First-principles data

Task: estimate the GGA-PBEsol result for HfMn₃Ga₈ (P3m1, #156) (pressurized to 1.5 GPa).
Answer: mean atomic volume 15 Å^3/atom

Task: estimate the GGA-PBEsol result for Zr₆MoWN₁₂ (Cm, #8) (uniaxially strained by +0.5% along [010]).
Answer: mean atomic volume 12 Å^3/atom

Task: estimate the CHGNet 0.3.0 (machine-learned potential) result for tetragonal LaVO4 (I41/amd).
Answer: mean atomic volume 16 Å^3/atom
In experiments on LaVO4 (P21/c), the volume is 13.90 Å³/atom (293 K, diffraction).

Q: What does rev-vdW-DF2 give for SbAlCl₆ (C2/m, #12) (-0.5% biaxial strain parallel to (010))?
A: The mean atomic volume is 29 Å^3/atom.

Task: estimate the r2SCAN+D3(BJ) result for PtV₂S₆ (C2/m, #12) (pressurized to 3 GPa).
Answer: mean atomic volume 16 Å^3/atom

Task: estimate the HSE result for CaYFe2O5 (P4/mmm).
Answer: mean atomic volume 12 Å^3/atom

Q: What does GGA-PBEsol give for TiCo (Pm-3m)?
A: The mean atomic volume is 13 Å^3/atom.

Q: What does rVV10 give for CH5NSe2 (Pc) (at 4 GPa)?
A: The mean atomic volume is 12 Å^3/atom.

Task: estimate the r²SCAN result for Sr2Li2TiSe5 (C2/m).
Answer: mean atomic volume 24 Å^3/atom

Q: What does r²SCAN give for Cs₂PbTe₂ (Ibam, #72) (-1.2% biaxial strain parallel to (001))?
A: The mean atomic volume is 51 Å^3/atom.

Q: What does PET-OMAD-S (machine-learned potential) give for Ti₃AlN (Pm-3m, #221)?
A: The mean atomic volume is 14 Å^3/atom.

Q: What does GGA-PBEsol give for PbTi₂SnO₆ (Fm-3m, #225) (pressurized to 2 GPa)?
A: The mean atomic volume is 12 Å^3/atom.

Task: estimate the rev-vdW-DF2 result for ZrSe₃ (P2₁/m, #11).
Answer: mean atomic volume 24 Å^3/atom
In the lab, it shows a volume of 23.89 Å³/atom (diffraction).

Task: estimate the GGA-PBEsol result for TaAsP (P2/c, #13) (uniaxially strained by -1.6% along [010]).
Answer: mean atomic volume 17 Å^3/atom

Q: What does r²SCAN give for YAgSSe (P2₁, #4) (pressurized to 6 GPa)?
A: The mean atomic volume is 21 Å^3/atom.

Q: What does HSE give for NbRh₃ (P6₃/mmc, #194)?
A: The mean atomic volume is 14 Å^3/atom.
Measurements on NbRh3 (Pm-3m) find a volume of 14.34 Å³/atom (diffraction).